r2SCAN+U predicts that rutile-type manganous fluoride has a calculated bandgap energy of 3.65 eV. As measured, it has a band gap of 9.0 eV (rutile). revPBE+D3 predicts that 3R-CuLaO2 (remark: without LO-TO splitting) has an ω_max(Γ) of 631 cm-1. Experimentally, it has a highest zone-centre phonon of 652 cm⁻¹ (3-layer polytype, powder, Raman). PBE+D3 gives Mg2Si (space group Fm-3m) a calculated minimum direct band gap of 2.10 eV. Measurements on Mg2Si (Fm-3m) find a smallest direct gap of 2.17 eV (roughly, at 77 K, by reflectivity). optB88-vdW predicts that Swarts reagent (SbF3) (space group Ama2) has a calculated minimum direct band gap of 4.86 eV. PBE+D3 predicts that Pd2MnSn (space group Fm-3m) has a mean atomic volume of 15.9 Å3/atom. Experimentally, it has a volume of 16.25 Å³/atom (diffraction). HSE06+D3 predicts that sylvanite (AuAgTe4) has a formation energy from the elements of -0.07 eV per atom. r2SCAN0 predicts that lithium metagermanate (Li2GeO3) (space group Cmc2_1) has a mean atomic volume of 10.3 Å3/atom. When it is measured, the volume is 10.66 Å³/atom (diffraction). PET-OMat, Reuss's bound at 300 K, on a structure that the potential relaxed and DFT didn't predicts that ZrSiS (space group P4/nmm) has a compression modulus of 121 GPa. As measured, ZrSiS (P4/nmm) has a bulk modulus of 141 GPa (tetragonal PbFCl-type, high-pressure synchrotron XRD). DFT (PBE) gives H3PO4 (space group P21/c) an a-axis lattice constant of 6.007 Å, a cell parameter along the b axis of 4.836 Å, a unit cell dimension c of 12.752 Å and an angle β between lattice vectors a and c of 96.86 °. LAK predicts that 1T-ZrSe2 (space group P-3m1) has a formation energy from the elements of -1.51 eV per atom. r2SCAN+rVV10 predicts that titanium aluminum nitride (Ti2AlN) (space group P6_3/mmc) has a longitudinal sound velocity of 8.91 km/s, a S-wave velocity V_S of 5.50 km/s and a θ_D of 768 K. In the lab, Ti2AlN (P63/mmc) shows a longitudinal speed of sound of 8553 m/s, or 8.553 km/s (211 MAX phase), a transverse speed of sound of 5.328 km/s (polycrystal, resonant ultrasound spectroscopy) and a Debye temperature of 692 K (211 MAX phase, calorimetric). DFT (PBEsol) gives EuK2SiSe5 (space group P2_1/c) a local spin moment on Eu of 6.71 Bohr magnetons.